Computed values

* BaAsF [Cmcm], -1% biaxial strain parallel to (001): PBEsol volume per atom 22.8 Å^3/atom
* molybdenum diarsenide (MoAs$_2$) [C2/m], +1.6% (001) biaxial strain, out-of-plane dimension fixed: LDA mean density of states in a window of roughly ±0.2 eV centred on E$_F$ 0.413 states/eV per atom
* NbOsP [F$\bar{4}$3m]: MACE-MPA-0 (machine-learned potential) G$_H$ 28.36 GPa, Young's modulus E in the Hill approximation 81.65 GPa, second-order elastic constant C$_{11}$ 261.0 GPa, second-order elastic constant C$_{12}$ 208.6 GPa, second-order elastic constant C$_{44}$ 29.86 GPa, Poisson's ratio (Hill) 0.440
* CoNi$_5$ [P$\bar{6}$m2]: PBEsol volume per atom 10.4 Å^3/atom
* CuGa2AsS2 [I-4m2]: HSE06 volume per atom 20.3 Å^3/atom
* HfPtO$_4$ [I4$_1$md]: HSEsol minimum optical phonon frequency ω$_{min}$ at the Γ point (imaginary modes negative) 92.18 cm-1
* Cd$_5$HgSe$_4$Te$_2$ [P3m1]: r2SCAN minimum optical phonon frequency ω$_{min}$ at the Γ point (imaginary modes negative) 16.57 cm-1
* CdBe$_2$S$_2$Se [Imm2]: vdW-DF3-opt2 (remark: doubtful) direction-averaged hole mass m$_h$ (harmonic mean) 0.761 m₀
* TiNbCu$_4$ [Immm]: HISS computed band gap 0.00 eV
* alpha-Bi$_2$SeO$_5$, +1.6% [001] uniaxial strain: r2SCAN+D3(BJ) unit-cell parameter a 11.30 Å, unit-cell edge length b 16.20 Å, unit-cell parameter c 5.568 Å, ρ$_{calc}$ 7.519 g/cm^3, mean nearest-neighbor separation 1.928 Å, minimum first-shell distance around Bi 2.061 Å [experiment: Bi2SeO5 (Aem2): a = 11.425, b = 16.244, c = 5.487 Å (293 K, diffraction, on the paper's own axes)]
* CsCu$_2$BiCl$_6$ [R$\bar{3}$], -1% [0001] uniaxial strain: r2SCAN computed band gap 2.29 eV
* ZrTeSe$_2$S$_2$ [P$\bar{1}$]: rVV10 bulk modulus B 34 GPa
* Ba2RhPd [R3m], +1.5% uniaxial strain along [1-100]: PBEsol (remark: without LO-TO splitting) highest-frequency Γ mode without LO–TO splitting 216 cm-1
* CrB-type vanadium monoboride, +1.2% biaxial strain parallel to (100): optB88-vdW volume per atom 9.3 Å^3/atom [experiment: unstrained VB (Cmcm): volume 9.43 Å³/atom (diffraction)]
* Ba$_3$GaO [Pm$\bar{3}$m]: r2SCAN mean density of states in a window of roughly ±0.2 eV centred on E$_F$ 0.937 states/eV per atom, direction-averaged ω$_p$ 3.249 eV, orientation-averaged ρλ product 16.20 10⁻¹⁶ Ω m²
* MgAg$_5$ [F$\bar{4}$3m]: PBEsol+U volume per atom 18.2 Å^3/atom
* Co$_2$NbSi$_2$ [I4/mmm]: r2SCAN c-axis resistivity–mean free path product 8.023 10⁻¹⁶ Ω m²
* ZrVI$_6$ [P$\bar{3}$1m]: r2SCAN+D3(BJ) (remark: not the ground state; without LO-TO splitting) highest-frequency Γ mode without LO–TO splitting 214 cm-1
* MgZrTiO5 [Cmc21], at 4 GPa: HSE06 computed lowest direct bandgap 5.157 eV
* TiNbZn$_2$ [P4/mmm], -1% [100] uniaxial strain: PET-MAD-S 1.6 (machine-learned potential) (remark: without LO-TO splitting) highest-frequency Γ mode without LO–TO splitting 296 cm-1
* La$_2$OSeF$_2$ [R$\bar{3}$m]: r2SCAN formation energy -3.76 eV atom⁻¹
* TaTiSi [I4/mmm]: r2SCAN formation energy -0.61 eV atom⁻¹
* Ti4CN2O [P2/m]: MACE-MPA-0 (machine-learned potential) volume per atom 9.7 Å^3/atom
* HfWPt$_4$ [Pmmm]: PET-OMat-S (machine-learned potential) volume per atom 16.2 Å^3/atom
* Al2VAsO8 [F-43m]: AM05 direction-averaged hole mass m$_h$ (harmonic mean) 1.588 m₀, mixing enthalpy with respect to Fd$\bar{3}$m AlVO$_4$ and Fd$\bar{3}$m AlAsO$_4$ -2.260 meV per atom
* W$_2$Mo$_2$Ge$_3$Si$_5$ [P4mm]: SevenNet-l3i5 (machine-learned potential) volume per atom 14.3 Å^3/atom
* Pb$_4$CdS$_5$ [I4]: LDA formation energy -0.69 eV atom⁻¹
* L10 iron platinum: PBEsol volume per atom 13.4 Å^3/atom [experiment: volume 13.80 Å³/atom (diffraction)]
* ScAlO3 [R3c]: r2SCAN+D3(BJ) formation energy -3.59 eV atom⁻¹
* CrGa$_2$S$_4$ [P$\bar{3}$m1]: r2SCAN+rVV10 volume per atom 20.2 Å^3/atom
* CdZn$_3$S$_3$Se [P3m1]: PBEsol formation energy -0.72 eV atom⁻¹
* ZnCd$_3$Te$_4$ [Amm2]: r2SCAN ρ$_{calc}$ 5.374 g/cm^3, mean nearest-neighbor separation 2.746 Å, unit-cell parameter a 4.575 Å, unit-cell edge length b 11.24 Å, unit-cell parameter c 10.97 Å, Zn–neighbour distance averaged over the 4 closest atoms 2.694 Å